According to r2SCAN, CsCl-type MnPd ([110], [001] shear strain component = +5.4%) (remark: not the ground state; without LO-TO splitting) has a highest-frequency Γ mode without LO–TO splitting of 228 cm-1.
At the r2SCAN level, InAl2As2Sb [#6] (lattice fixed to that of GaAl2As2Sb) (remark: without LO-TO splitting) shows a highest-frequency Γ mode without LO–TO splitting of 386 cm-1.
At the PBEsol level, HgSb2S4 [#12] (remark: without LO-TO splitting) shows a highest-frequency Γ mode without LO–TO splitting of 352 cm-1.
At the EAM (force field) level, Ta2W7 [#164] (remark: without LO-TO splitting) shows a highest-frequency Γ mode without LO–TO splitting of 199 cm-1.
According to CHGNet 0.3.0+D3(BJ) (machine-learned potential), stannite-type Cu2ZnGeSe4 ([001], [100] shear strain component = +5.4%) (remark: without LO-TO splitting) has a highest-frequency Γ mode without LO–TO splitting of 203 cm-1.
According to PBEsol, Mn2RhIn [#216] (lattice fixed to that of Mn2CoIn) (remark: without LO-TO splitting) has a highest-frequency Γ mode without LO–TO splitting of 262 cm-1.
According to r2SCAN+rVV10, Mg3Sn2ZnO6 [#6] (remark: without LO-TO splitting) has a highest-frequency Γ mode without LO–TO splitting of 566 cm-1.
At the PBEsol level, YLiO2 [#166] (remark: without LO-TO splitting) shows a highest-frequency Γ mode without LO–TO splitting of 796 cm-1.
At the PET-OMat-S+D3(BJ) (machine-learned potential) level, HfSn4S6Se4 [#156] (-1.5% (0001) biaxial strain) (remark: without LO-TO splitting) shows a highest-frequency Γ mode without LO–TO splitting of 356 cm-1.
According to HSE06, CuSn2 [Fm-3m] (on the lattice of IrSn2) (remark: without LO-TO splitting) has a highest-frequency Γ mode without LO–TO splitting of 143 cm-1.
According to PET-OMAD-S (machine-learned potential), BaSr2Zn [#99] (remark: without LO-TO splitting) has a highest-frequency Γ mode without LO–TO splitting of 106 cm-1.
At the PET-OMat-S (machine-learned potential) level, La2Au2SbP [#156] (remark: without LO-TO splitting) shows a highest-frequency Γ mode without LO–TO splitting of 194 cm-1.
At the SevenNet-l3i5 (machine-learned potential) level, TaNbRu4Pt2 [#139] (remark: without LO-TO splitting) shows a highest-frequency Γ mode without LO–TO splitting of 201 cm-1.
According to PBEsol, Ru2Ge3 [#116] (external pressure of 6 GPa) (remark: without LO-TO splitting) has a highest-frequency Γ mode without LO–TO splitting of 352 cm-1.
At the optB88-vdW level, 4H-Ag (+2% (0001) biaxial strain) (remark: without LO-TO splitting) shows a highest-frequency Γ mode without LO–TO splitting of 181 cm-1.
According to r2SCAN, Li2TlGaTe4 [#82] (+2% axial strain in the [001] direction) (remark: without LO-TO splitting) has a highest-frequency Γ mode without LO–TO splitting of 330 cm-1.
According to PBEsol, c-BP (-2.4% axial strain in the [001] direction) (remark: without LO-TO splitting) has a highest-frequency Γ mode without LO–TO splitting of 822 cm-1. Experimentally, unstrained BP (zinc blende, F-43m) has a highest zone-centre phonon of 794 cm⁻¹ (300 K, Raman scattering).
According to PBEsol, MgYSn2 [#123] (remark: without LO-TO splitting) has a highest-frequency Γ mode without LO–TO splitting of 211 cm-1.
According to SevenNet-l3i5 (machine-learned potential), Sr2IrBiO6 [#2] (remark: not the ground state; without LO-TO splitting) has a highest-frequency Γ mode without LO–TO splitting of 625 cm-1.
According to HSE06, HgAl4As4Se [#160] (lattice fixed to that of HgGa4As4Se) (remark: without LO-TO splitting) has a highest-frequency Γ mode without LO–TO splitting of 395 cm-1.
At the MACE-MPA-0 (machine-learned potential) level, Sr3BaS4 [#65] (remark: without LO-TO splitting) shows a highest-frequency Γ mode without LO–TO splitting of 235 cm-1.
At the HSE06 level, MnPbO3 [#148] (remark: doubtful: it relaxed to a cell whose proportions differ from the given one's by over 8%; without LO-TO splitting) shows a highest-frequency Γ mode without LO–TO splitting of 710 cm-1.
According to r2SCAN, YScAu4 [#12] (remark: without LO-TO splitting) has a highest-frequency Γ mode without LO–TO splitting of 233 cm-1.
At the r2SCAN level, In3AlAs2Sb2 [#156] (+1% axial strain in the [0001] direction) (remark: without LO-TO splitting) shows a highest-frequency Γ mode without LO–TO splitting of 333 cm-1.